crystal; symmetry; system; method; remark; result; lab value
CsKLi4AsP; Pmm2; on the lattice of CsRbLi4AsP; DD-RSH-CAM; -; computed direct band gap 1.657 eV; -
MgBi2O6; P42/mnm; +0.5% biaxial strain in the (001) plane; AM05; doubtful: the k-points may have missed a band edge, or a crossing of bands; computed direct band gap 0.484 eV; unstrained MgBi2O6 (P42/mnm): band gap 1.8 eV (powder, optical band gap)
RbCdIrBr4Cl2; C2; -; DFT-HSE06; -; computed direct band gap 3.382 eV; -
rhombohedral CsLaTe₂; R3m; -; DSH; -; computed direct band gap 3.348 eV; -
monoclinic Cd₂PbSeTe₂; Cm; uniaxially strained by -1.5% along [010]; HSEsol; -; computed direct band gap 2.128 eV; -
cubic MgRhTiTl; F4̄3m; -; DFT-HSE06; -; computed direct band gap 1.509 eV; -
Al6As5Sb; P-4m2; -; DFT (LDA); -; computed direct band gap 1.059 eV; -
triclinic BrC₂NO; P1̄; at 4.5 GPa; HSE06+D3; -; computed direct band gap 3.679 eV; -
orthorhombic lanthanum tantalate (LaTaO₄); Cmc2₁; +1.5% isotropic strain within the (100) plane; DFT-HSE06; -; "computed direct band gap 5.352 eV; strain energy 4.129 meV/atom; average in-plane stress (tensile positive) 3.153 GPa"; -
orthorhombic Al₂PSb; Pmc2₁; -; DFT-HSE06; -; computed direct band gap 1.476 eV; -
rhombohedral Cl₆NiSr; R3̄m; -; r2SCANh; -; computed direct band gap 1.063 eV; -
KScTi2O6; Imm2; on the lattice of KScHf2O6; DFT-r2SCAN; -; computed direct band gap 2.484 eV; -
tetragonal Cd₃HgTe₄; I4̄2m; -; DFT-PBEsol; -; computed direct band gap 0.268 eV; Cd0.75Hg0.25Te (alloy, F-43m): optical gap 1.15 eV (film, electrodeposited as x = 0.72, annealed at 300 C with Hg loss, optical absorption)
trigonal AlGePS; P3m1; -; DD-RSH-CAM; -; computed direct band gap 2.915 eV; -
In2GaAl2P5; R3m; at 1 GPa; DFT-HSE06; -; computed direct band gap 1.937 eV; -
monoclinic CaMg₅Se₆; C2/m; -1% isotropic strain within the (100) plane; DFT-HSE06; -; computed direct band gap 3.426 eV; -
α-lead dioxide; Pbcn; uniaxially strained by +0.5% along [100]; HSE12+SOC; -; "computed direct band gap 0.833 eV; strain energy 0.109 meV/atom; σ_uniaxial (tensile > 0) 0.510 GPa"; -
NaMgAsO4; I-4; at 20 GPa; DFT-HSE06; -; computed direct band gap 6.204 eV; -
tetragonal HgK₂Te₂; I4/mmm; -; DFT-r2SCAN; -; computed direct band gap 1.907 eV; -
triclinic F₄O₄P₃Sb; P1; lattice fixed to that of SbAs₃O₄F₄; RS-DDH; -; computed direct band gap 6.144 eV; -
Cd4Te3Se; Amm2; -; DFT-HSE06; -; computed direct band gap 1.367 eV; -
In4AlSb3P2; Cm; +0.5% biaxial strain in the (001) plane; Hartree-Fock; doubtful: the k-mesh, or the interpolation on it, may be too coarse; computed direct band gap 5.960 eV; -
orthorhombic gallium tantalate (GaTaO₄); Cmmm; -; DFT-HSE06; -; computed direct band gap 3.697 eV; -
rhombohedral Ga₃InP₃Sb; R3m; under biaxial strain of +1% in the (0001) plane, other dimensions fixed; r2SCANh; -; computed direct band gap 0.419 eV; -